DFT results

When ordered PbZnS$_{1.5}$Te$_{0.5}$ in P3m1 is calculated with LAK (remark: doubtful), the effective mass of electrons is 0.66 m0.
When VLiCs$_2$O$_4$ in Cmc2$_1$ (+2% biaxial strain in (001), no Poisson relaxation) is calculated with PBEsol (remark: doubtful), the effective mass of electrons is 3.97 m0.
When Cu$_3$Ni$_2$ in I4/mmm (+3% [110] uniaxial strain) is calculated with MEAM (force field), the volume per atom is 11.5 Å3/atom.
We ran AM05 on ordered YSc$_{0.75}$Al$_{0.25}$N$_2$ in P2/m (remark: doubtful: it includes the strain energy of another functional's geometry) and found that its formation energy is -1.88 eV per atom.
We ran WC on ordered Sc$_{0.25}$In$_{0.25}$Al$_{0.5}$N in P3m1 (4.5 GPa) and found that its calculated lowest direct bandgap is 1.627 eV.
When NbHfC$_2$ in Imma is calculated with PBE, the crystallographic density D$_x$ is 10.34 g/cc, the average distance from each atom to its closest neighbor is 2.268 angstrom, the a-axis lattice constant is 6.444 angstrom, the unit-cell edge length b is 9.131 angstrom and the cell length c is 6.451 angstrom.
When tungsten mononitride in P6$_3$/mmc (+1.5% (0001) biaxial strain) is calculated with PBEsol, the a-axis lattice constant is 2.878 angstrom, the cell length c is 11.41 angstrom, the crystallographic density D$_x$ is 16.05 g/cc, the average distance from each atom to its closest neighbor is 2.172 angstrom, the shortest W–X distance (X in the first shell) is 2.155 angstrom and the maximum first-shell W–neighbour separation r$_{max}$ is 2.226 angstrom. Experimentally, unstrained WN (hexagonal, P-6m2) has a density of 15940 kg/m³.
We ran LDA on MnFe2Co4Ni5 in Pmm2 and found that its density of electronic states g(E) within roughly 0.4 eV on either side of the Fermi level is 1.138 states/eV per atom, its spin polarization around the Fermi energy is -23.12 % and its largest on-site spin moment is 2.666 μB.
When B-niobium(V) oxide in C2/c (-1.5% [100] uniaxial strain) is calculated with mBJ, the calculated lowest direct bandgap is 3.519 eV. In the lab, unstrained Nb2O5 (orthorhombic, Pbam) shows a band gap of 3.5 eV.
When HfGeO4 in I41/a (+3% biaxial strain in the (001) plane, other dimensions held) is calculated with PBEsol (remark: doubtful), the effective mass of electrons is 0.41 m0.
We ran PBEsol on AuPSn$_2$O$_6$ in Pmm2 and found that its calculated band gap is 0.36 eV.
When Al4Te3 in R-3m is calculated with PET-OMat-S (machine-learned potential), the stiffness matrix element C44 is 32.40 GPa, the Poisson's ratio (Hill) is 0.260, the polycrystalline longitudinal elastic wave velocity v$_l$ is 4.082 km s⁻¹, the polycrystalline transverse sound velocity is 2.325 km s⁻¹ and the Debye temperature from elastic constants is 263.9 K.
When OsHfSi in P$\bar{6}$2m is calculated with LDA (remark: doubtful: the average over energy may be far from the value at the Fermi level itself, and can even change the other way), the density of electronic states g(E) within roughly 0.2 eV on either side of the Fermi level is 0.435 states/eV per atom.
We ran MACE-MPA-0 (machine-learned potential) on NbMnAs$_2$ in P$\bar{3}$m1 (+2% biaxial strain in (0001), no Poisson relaxation) and found that its energy relative to the unstrained structure is 5.612 meV atom⁻¹ and its mean biaxial stress (tension positive) is 2.576 GPa.
We ran LDA on PtSSe in P1 and found that its density of electronic states g(E) within roughly 0.4 eV on either side of the Fermi level is 0.208 states/eV per atom.
When TaWTiN3 in P-62c is calculated with PBE (remark: doubtful: it includes the strain energy of another functional's geometry), the formation energy is -1.25 eV per atom.
When cubic LaAlO3 in Pm-3m (+0.8% biaxial strain in the (001) plane) is calculated with GW (G₀W₀@PBE), the calculated lowest direct bandgap is 4.871 eV. When unstrained LaAlO3 (R-3c) is measured, the band gap is 5.6 eV (single crystal, optical measurement).
We ran PBEsol on ordered W$_{0.6}$Mo$_{0.4}$N in Cm (+1% biaxial strain in (100), no Poisson relaxation) and found that its density of electronic states g(E) within roughly 0.2 eV on either side of the Fermi level is 0.515 states/eV per atom, its energy relative to the unstrained structure is 5.347 meV atom⁻¹ and its mean biaxial stress (tension positive) is 8.274 GPa.
When ordered Hf$_{0.5}$Zr$_{0.5}$O$_2$ in P$\bar{4}$m2 (+1.6% (001) biaxial strain) is calculated with LDA, the energy relative to the unstrained structure is 10.38 meV atom⁻¹ and the mean biaxial stress (tension positive) is 9.444 GPa.
We ran MACE-MPA-0 (machine-learned potential) on ordered Cd$_{0.5}$Mg$_{0.5}$S$_{0.75}$Te$_{0.25}$ in P3m1 and found that its lowest optical phonon frequency at Γ (imaginary shown as negative) is 28.23 cm^-1.
We ran rev-vdW-DF2 on ε-GaTe in P-6m2 and found that its volume per atom is 30.7 Å3/atom. As measured, GaTe (C2/m) has a volume of 29.94 Å³/atom (diffraction).
When ordered Mg$_{0.5}$Zn$_{0.5}$Se$_{0.5}$Te$_{0.5}$ in Pmm2 (+1% (001) biaxial strain) is calculated with PBEsol (remark: without LO-TO splitting), the highest optical phonon frequency at Γ is 279 cm^-1.
We ran GFN1-xTB (tight binding) on InGaN2 in Pna21 and found that its ΔE (vs. P$\bar{6}$m2 phase) is -242.4 meV atom⁻¹.
When HfCl4 in P2/c is calculated with LDA, the volume per atom is 24.1 Å3/atom. Experiment gives HfCl4 (P2/c) a volume of 27.35 Å³/atom (diffraction).
We ran PBE on ilmenite-type sodium niobium oxide (-1% [11$\bar{2}$0] uniaxial strain) and found that its volume per atom is 13.2 Å3/atom. Experimentally, unstrained NaNbO3 (R-3) has a volume of 12.83 Å³/atom (diffraction).
When Ni2GeBi in Amm2 is calculated with PBE, the volume per atom is 17.2 Å3/atom.
We ran PET-OMat-S (machine-learned potential) on ordered Zr$_{0.25}$Ti$_{0.75}$Si$_{0.75}$Ge$_{0.25}$ in Pm (-0.75% (001) biaxial strain) and found that its energy relative to the unstrained structure is 1.410 meV atom⁻¹ and its mean biaxial stress (tension positive) is -1.885 GPa.
We ran PBEsol on InGaPSb in R3m (+0.75% biaxial strain in the (0001) plane) and found that its a-axis lattice constant is 4.271 angstrom, its cell length c is 20.66 angstrom, its crystallographic density D$_x$ is 5.149 g/cc, its average distance from each atom to its closest neighbor is 2.483 angstrom, its shortest Ga–X distance (X in the first shell) is 2.356 angstrom and its maximum first-shell Ga–neighbour separation r$_{max}$ is 2.629 angstrom.
When L10 CuAu in P4/mmm is calculated with MS2, the volume per atom is 14.3 Å3/atom. As measured, it has a volume of 14.39 Å³/atom (diffraction).
We ran r2SCAN on TiSiC$_2$ in P3m1 and found that its volume per atom is 11.7 Å3/atom.
When Mg2SnGeO6 in Cm (-0.8% biaxial strain in the (100) plane) is calculated with PBEsol, the volume per atom is 11.7 Å3/atom.
When ordered Ge$_{0.5}$Si$_{0.5}$O$_2$ in Cc (+0.8% (001) biaxial strain) is calculated with PBEsol, the calculated band gap is 4.09 eV.